First-principles data

Formula; Space group; System; Functional; Remark; Result; measured
body-centered cubic Nb; -; neutral vacancy (V_Nb), simulation box of 32 atoms; PBEsol; -; "average outward movement of the atoms coordinating the defect site -0.139 Å; maximum change in position of a host atom 0.139 Å"; -
epsilon-Cu₃Sb; -; (100) facet, film thickness 4.3 Å; PW91; -; WF 4.16 eV; -
HfS₃; -; substitutional As impurity at the S site (As_S) (4-fold site) in a sheet, 16.7% As doping; RPBE; doubtful; WF 5.46 eV; -
Pb2HfTiO6; P4mm; In substituting for Pb, 1 in 6; LDA; -; "net spin magnetic moment per cell 1 Bohr magnetons; maximum site-projected spin moment 0.370 Bohr magnetons"; -
cubic Na₃PS₄; -; (001) facet, film thickness 17.3 Å; PBE+D3; doubtful: it includes the strain energy of another functional's geometry; γ_surf 0.51 J m-2; -
rutile GeO₂; -; -; SevenNet-0+D3(BJ) (machine-learned potential); -; cell volume per atom 9.6 A^3/atom; volume = 9.22 Å³/atom (diffraction)
TaMoN2; P-3m1; (10-10) surface, 5.0 Å film; PBEsol; -; "mean nearest-neighbor separation 2.105 Å; geometric slab thickness excluding atomic radii 3.747 Å; minimum interatomic distance 2.095 Å"; -
HfTa₃WC₅; Cm; -; PBE; -; "cell parameter a 5.504 Å; lattice parameter b 3.178 Å; lattice parameter c 13.05 Å"; -
TiTe2; Fd-3m; (001) surface, 10.8 Å film; PBEsol; -; "mean nearest-neighbor separation 2.679 Å; geometric slab thickness excluding atomic radii 8.493 Å; minimum interatomic distance 2.616 Å"; -
CuS₂; Pa-3; -; PBE; -; cell parameter a 5.821 Å; a = 5.789 Å (diffraction)
Al2B2As3Sb; Cm; (010) surface, 5.6 Å film; PBEsol+D3(BJ); -; calculated energy band gap 0.00 eV; -
MnVP₂; Pmn2₁; -; PBE; doubtful: it includes the strain energy of another functional's geometry; ΔE_f -0.65 eV/atom; -
Sb2S2BrI; -; Se substituting for I in a sheet, 25% Se; HSEsol; doubtful; ionization energy 5.86 eV; -
Cd2Sn3O8; C2/m; (100) surface, 10.6 Å film; PBEsol; doubtful: it includes the strain energy of another functional's geometry; γ_surf 0.51 J m-2; -
Al4TeSeS2; P3m1; neutral S-on-Te antisite, 72-atom cell, from the pure elements; LDA; doubtful: it includes the strain energy of another functional's geometry; formation energy -1.90 eV; -
tolbachite (CuCl₂); -; 2D slab, 2 monolayers; PBE+D3(BJ); -; cleaving energy 0.22 J m-2; -
HfSeTe; P3m1; 2D slab, 3 monolayers; SCAN; -; calculated energy band gap 0.00 eV; -
H₄CoO₂Cl₂; C2/m; substitutional Te impurity at the Cl site (Te_Cl), 12.5% Te doping; r2SCAN; doubtful; net spin magnetic moment per cell 11 Bohr magnetons; -
rock salt AgCl; -; (110) facet, film thickness 11.9 Å; RPBE; doubtful: it includes the strain energy of another functional's geometry; γ_surf 0.12 J m-2; -
NiCu2; Immm; -; PBE; -; mean Fermi speed 4.562 10⁵ m/s; -
Sc₄AlRu₃; Im-3m; -; PBEsol; -; "mass density 6.409 g/cm³; mean nearest-neighbor separation 2.779 Å; cell parameter a 6.417 Å; mean Ru–neighbor distance (8 nearest neighbors) 2.779 Å; mean Al–neighbor distance (8 nearest neighbors) 2.779 Å"; -
Cu₃AlIn₂O₆; C2/m; -; PBE; -; electron band mass 0.54 m_0; -
β-Si₃N₄; -; neutral interstitial Si (Siᵢ), N-rich environment, 28 atoms per supercell; PET-OMat-S (machine-learned potential); -; formation energy 8.96 eV; -
Fe₅Co₂Ni₃; P2/m; -; PBEsol; -; minimum interatomic distance 2.471 Å; -